According to revTPSS, Sc3GaO6 (space group R3) (-1.5% biaxial strain in the (11-20) plane) (remark: doubtful) has an electron band mass of 1.79 m0.

At the LDA level, CdSnCs2Cl6 (space group P4/mmm, #123) shows a wavenumber of the lowest-lying optical phonon at the Brillouin zone centre (negative if imaginary) of 33.16 cm⁻¹.

At the PBE+D3(BJ) level, ordered Sn0.375Ge0.375Si0.25 (space group Pmm2, #25) (-1% strain applied along the [010] axis) shows a total energy per atom referenced to zero strain of 0.822 meV/atom and a uniaxial tensile stress (negative in compression) of -0.988 GPa.

At the rev-vdW-DF2 level, ReMoSe4 (space group P-6m2, #187) (P = 1.5 GPa) shows a relative volume variation of -3.401 %.

At the LDA level, a sheet of ordered SnS1.5Se0.5 (uniaxial Δa/a_0 = +6% at fixed transverse dimensions, with a the shortest lattice vector) shows a total energy per atom referenced to zero strain of 28.75 meV/atom and a 2D uniaxial stress σ (positive in tension) of 3.653 N/m.

According to LDA, Al3N2P (space group Imm2) has a formation energy from the elements of -1.17 eV atom⁻¹.

At the GGA-PBEsol level, In3GaAl2Sb6 (space group Cm) (+2.4% uniaxial strain along [100]) shows a cell parameter a of 15.22 Å, a b lattice parameter of 4.473 Å, a cell length c of 12.60 Å, a theoretical density of 5.152 g/cm3, a mean distance to the closest neighbouring atom of 2.718 Å and a shortest In–neighbor distance in the first coordination shell of 2.787 Å.

At the GGA-PBEsol level, Al2LuScO6 (space group P21/c, #14) shows a hole effective mass m_h* harmonically averaged over directions of 1.200 m0.

At the LDA level, Ni2Co4MoTa (space group Amm2, #38) ((010) in-plane biaxial strain of +0.8%) shows a V/N of 11.2 Å3/atom.

According to revTPSS, SnSi2C3 (space group P3m1, #156) has a V/N of 12.2 Å3/atom.

According to HSE06, a sheet of Bi2S3 (-1% biaxial strain in its plane) has a calculated minimum direct band gap of 2.361 eV.

According to GGA-PBE, SrSi2 (space group P4332) has a formation energy from the elements of -0.36 eV atom⁻¹. Measurements on SrSi2 (I41/amd) find a formation enthalpy of -120.9 kJ/mol (298 K, Knudsen effusion mass spectrometry and weight loss).

At the MACE-MPA-0 (machine-learned potential) level, lithium niobate (space group P4mm, #99) ([001]–[110] shear strain: +3.38%) shows a total energy per atom referenced to zero strain of 0.938 meV/atom and a shearing stress of 0.687 GPa.

According to GGA-PBE, AgIn (space group P-6m2) (+1.5% uniaxial strain along [11-20]) has a cell parameter a of 3.244 Å, a cell length c of 4.673 Å, a theoretical density of 8.593 g/cm3, a mean distance to the closest neighbouring atom of 2.994 Å, a shortest Ag–neighbor distance in the first coordination shell of 2.994 Å and a maximum first-shell Ag–neighbour separation r_max of 3.296 Å.

According to GGA-PBE, BaZrGa6 (space group P4/mmm) has a formation energy from the elements of -0.25 eV atom⁻¹.

At the PBE+D2 level, NiCoFe (space group P3m1, #156) shows a total magnetic moment per atom of 1.58 μB/atom. When Fe0.333Co0.333Ni0.333 (alloy, Fm-3m) is measured, the saturation moment per atom is 1.702 μB (5 K, SQUID magnetometry).